First-principles data

1. Mg₃Te₂S (Cc, no. 9), at 1.5 GPa: HISS calculated minimum direct band gap 3.685 eV
2. SnPb₅SiC (I-4, no. 82): HSE12s V/N 30.6 Å³ per atom
3. monoclinic InTaO₄, +1% [010] uniaxial strain, lateral dimensions fixed: r2SCAN+SOC strain energy 0.987 meV/atom, longitudinal stress in uniaxial tension (+) or compression (−) 2.597 GPa
4. Sn₅Ge₂Pb₃ (Imm2, no. 44): DFT (PBEsol) V/N 34.2 Å³ per atom
5. Ag2InAlS2Se2 (P1): DFT-LDA (remark: doubtful: it includes the strain energy of another functional's geometry) ΔHf -0.53 eV atom⁻¹
6. manganese telluride MnTe (F-43m, no. 216): rev-vdW-DF2 calculated electronic band gap 0.00 eV; vs lab value: MnTe (zincblende, F-43m): band gap 3.2 eV (film)
7. barium indium oxide Ba₂In₂O₅ (Ima2, no. 46), ε_biax = -1% in the (001) plane: DFT (r2SCAN) V/N 16.8 Å³ per atom; vs lab value: unstrained Ba2In2O5 (Ima2): volume 16.97 Å³/atom (diffraction)
8. cesium rubidium potassium phosphide CsRbKP (F-43m, no. 216): DFT-LDA calculated electronic band gap 0.79 eV
9. platinum cobalt oxide PtCoO₂ (R-3m, no. 166), at 5 GPa: DFT (PBEsol) electronic density of states near the Fermi level (within about 0.2 eV) 0.161 states/eV per atom, mean Fermi speed 6.483 10⁵ m/s
10. RbCd4P2As (R-3m): DFT (PBEsol) (remark: without LO-TO splitting) highest phonon wavenumber at q = 0 (without LO–TO splitting) 271 cm⁻¹
11. CaSnSSe (Pmm2, no. 25): hybrid DFT (HSE06) ΔHf -1.31 eV atom⁻¹
12. Mg₂Zn₃Se₂Te₃ (R3m, no. 160): PET-MAD-S 1.6 (machine-learned potential) ΔHf -0.89 eV atom⁻¹
13. Mo-Cu-Al compound Mo₂CuAl (P4/mmm, no. 123): EAM (force field) V/N 16.0 Å³ per atom
14. tantalum niobium phosphide TaNbP₂ (Pmm2, no. 25): hybrid DFT (HSE06) ΔHf -1.15 eV atom⁻¹
15. KRb2TlCl6 (R-3): hybrid DFT (HSE06) V/N 33.6 Å³ per atom
16. gamma′-TiCo₃, ε_biax = -1.5% in the (001) plane: DFT (PBEsol) (remark: doubtful: the cells may be in different spin or electronic states, so their differences needn't come from the stated change) electronic density of states near the Fermi level (within about 0.2 eV) 1.314 states/eV per atom, mean Fermi speed 2.450 10⁵ m/s, electron spin polarization in an energy window around EF -17.38 %, maximum atom-resolved spin moment 0.205 μB, strain energy -2.623 meV/atom, mean in-plane stress σ∥ (positive = tensile) -2.674 GPa
17. barium cadmium oxide BaCd₂O₃ (P-3m1, no. 164): DFT (r2SCAN) V/N 15.4 Å³ per atom
18. yttrium zirconium nitride YZr₃N₄ (Pm-3m, no. 221): hybrid DFT (HSE06) electronic density of states near the Fermi level (within about 0.2 eV) 0.224 states/eV per atom
19. Y₂Tl₂TeS₃ (Cm, no. 8): DFT (PBEsol) ΔHf -1.38 eV atom⁻¹
20. In₈As₅Sb₃ (R3m, no. 160): DFT (PBEsol) V/N 30.6 Å³ per atom
21. ZnCuSnSiAs₄ (I-4, no. 82): DFT-LDA ΔHf -0.06 eV atom⁻¹
22. Zr-Pt-Ga compound ZrPtGa (P6₃/mmc, no. 194), uniaxial [11-20] strain of +1.5%: rev-vdW-DF2 (remark: doubtful) strain energy 2.525 meV/atom
23. Ga₇AlAs₇Sb (R3m, no. 160): DFT (PBEsol) bulk modulus K 66 GPa
24. Ta4Nb (R-3m): HSE03 calculated electronic band gap 0.00 eV